First-principles data

| Formula | Space group | Case | experiment | Theory | Remark | Result |
|---|---|---|---|---|---|---|
| orthorhombic Ga$_{3}$PSb$_{2}$ | Pmm2 | - | - | LDA | doubtful: it includes the strain energy of another functional's geometry | E$_{form}$ -0.19 eV/atom |
| hexagonal moly disilicide | - | (10$\bar{1}$0) in-plane biaxial strain of +2.4%, no out-of-plane cell relaxation | unstrained MoSi2 (I4/mmm): highest zone-centre phonon = 440 cm⁻¹ (Raman scattering) | PBEsol | without LO-TO splitting | highest optical phonon frequency at Γ 384 cm⁻¹ |
| tetragonal Pd$_{4}$RuTi$_{3}$ | P4/mmm | - | - | OFR2 | doubtful: it includes the strain energy of another functional's geometry | E$_{form}$ -0.65 eV/atom |
| trigonal Sn$_{2}$Ir$_{2}$Mg | P$\bar{3}$m1 | - | - | vdW-DF2 | - | E$_{form}$ -0.18 eV/atom |